First-principles data

DFT-HSE06 gives the FeCo2Pt5Ni2(110) surface (space group P4/mmm) (d_slab = 7.6 Å) (remark: doubtful: the cells may be in different spin or electronic states, so their differences needn't come from the stated change) a work function of 4.79 eV.
DFT-HSE06 gives the LaYO3(10-11) surface (space group P6/mmm) (d_slab = 16.2 Å) a surface energy of 0.73 J/m2.
DFT-HSE06 gives the (10-10) surface of Y3Au2Ag3 (space group P-62m) (12.8 Å film) a calculated band gap of 0.00 eV.
HISS+SOC gives TaNb2W3 (space group P4/mmm) a calculated band gap of 0.00 eV.
OFR2 gives titanium replacing vanadium in VIr3 (space group Pm-3m) (sublattice concentration 1/8) (remark: doubtful: it includes the strain energy of another functional's geometry) a substitution energy of -1.12 eV.
LAK gives manganese replacing molybdenum (site 2 of 2) in beta-MgMoO4 (sublattice concentration 1/4) a net spin moment of the cell of 1 μB and a largest spin moment on one atom of 0.921 μB.
PET-OMat-S (machine-learned potential) gives ScZr2In3 (space group Cmmm) a lowest optical phonon at the zone centre (negative if imaginary) of 102.9 cm⁻¹.
DFT-HSE06 gives K2TeBr4I2 (space group C2/m) a volume of 39.5 Å³/atom.
DFT-r2SCAN predicts that Ir2Zn2B (space group P4/mbm) has a volume of 13.3 Å³/atom. In experiments on Ir2Zn2B (Cmcm), the volume is 12.73 Å³/atom (diffraction).
rVV10 predicts that mercury replacing silver in AgCrP2S6 (space group P2/c) (sublattice concentration 1/4) (remark: not the ground state) has a calculated widest gap near the Fermi level of 0.686 eV and a calculated gap between filled and empty levels of 0.000 eV. Measurements on undoped AgCrP2S6 (P2/c) find an optical gap of 1.32 eV (300 K, absorption onset from transmission and reflection).
HISS gives a neutral titanium vacancy (next to 1 F and 5 O) in Pb2Ti4O9F2 (space group C2/m) (34 atoms/cell) a calculated gap between filled and empty levels of 1.227 eV, a net spin moment of the cell of 2 μB and a largest spin moment on one atom of 0.842 μB.
DFT-PBEsol gives Sc2HfIn3 (space group P4/mmm) a volume of 21.2 Å³/atom.
PBEsol+DMFT gives magnesium replacing scandium in ScBiRu2O6 (space group R3) (sublattice concentration 1/4) a largest lasting moment of a d shell in the paramagnet of 0.682 μB and a largest instantaneous moment of a d shell of 1.460 μB.
r2SCAN+D3(BJ) predicts that a 2D slab of TiS2I2 (space group P-1) (2L) has a cleavage energy of 0.25 J/m2.
DFT-HSE06 gives a neutral O vacancy (site 3 of 3) in VAl4O7 (space group Cmcm) (24-atom cell) a largest shift of a host atom of 0.174 Å.
DFT (LDA) predicts that the (001) surface of TiCo (space group Cmcm) (6.0 Å film) (remark: doubtful: it includes the strain energy of another functional's geometry) has a surface energy of 2.64 J/m2.
HSE12s predicts that the Au3Cu(100) surface (space group I4/mmm) (d_slab = 9.9 Å) (remark: doubtful: it includes the strain energy of another functional's geometry) has a surface energy of 1.02 J/m2.
DFT-r2SCAN predicts that Ti2Mo (space group I4/mmm) has a calculated band gap of 0.00 eV.
PET-OMat-S (machine-learned potential) predicts that antimony replacing molybdenum in Chevrel-phase Mo3S4 (sublattice concentration 1/12) has a substitution energy of 3.55 eV.
DFT-PBEsol gives Sc4PdNi2Zn (space group R-3m) a lowest optical phonon at the zone centre (negative if imaginary) of 78.57 cm⁻¹.
DFT-HSE06 gives the (100) surface of K2CdSnS4 (space group C2) (7.1 Å film) an electron affinity of 3.31 eV.
WC predicts that arsenic replacing phosphorus in CaRh2P2 (space group I4/mmm) (As doping level: 10%) has a density of states within about 0.4 eV of the Fermi level of 0.548 states/eV per atom.
DFT-r2SCAN predicts that aluminum replacing cadmium in Rb2MgCdF6 (space group P4/mmm) (sublattice concentration 1/4) has a lattice constant a of 5.928 Å, a lattice constant c of 4.266 Å, a mean distance from the doped site to its 6 nearest neighbours of 1.844 Å and a change in volume per atom of -1.490 %.
DFT-r2SCAN predicts that the PtGaAl4(110) surface (space group I4_1/amd) (d_slab = 4.2 Å) has a density of states within about 0.2 eV of the Fermi level of 0.365 states/eV per atom.